Simulation summary

DD-RSH-CAM+SOC gives Ti₂PbSnO₆ (P4mm) a computed E_gap of 2.93 eV. PBEsol predicts that IrSbP (P2₁/c) (under biaxial strain of +3% in the (001) plane) has a computed E_gap of 0.73 eV. r²SCAN+SOC predicts that MoNb₂Ta (Immm) has a computed E_gap of 0.00 eV. HISS gives Co₄Ca₄BCSi₂ (C2/m) a computed E_gap of 0.00 eV. PBEsol+DMFT predicts that Rh₃BaB₂ (P6/mmm) has a computed E_gap of 0.00 eV. GW (G₀W₀@HSE06) predicts that SnSi₇ (Cm) (under biaxial strain of +0.8% in the (001) plane) has a computed E_gap of 0.92 eV. SG4 gives Li₂RbCsS₂ (P4mm) a computed E_gap of 2.81 eV. SCAN gives Hg4Se3S (Amm2) a computed E_gap of 0.00 eV. PBEsol gives Cu₂SrO₂ (I4₁/amd) (uniaxial strain ε = +1% along [001]) a computed E_gap of 1.70 eV. In experiments on unstrained Cu2SrO2 (tetragonal, I41/amd), the band gap is 3.3 eV (direct). MS2 gives InPd (Pm3̄m) a computed E_gap of 0.00 eV. Measurements on InPd (Pm-3m) find a band gap of 0 eV (B2, a metal, no gap). HISS predicts that Ir₃Ti₂Sr (P4/mmm) has a computed E_gap of 0.00 eV. GW (G₀W₀@PBE) gives NaCl-type NaBr (uniaxial strain ε = +2% along [110]) a computed E_gap of 6.66 eV. In the lab, unstrained NaBr (Fm-3m) shows a band gap of 7.1 eV.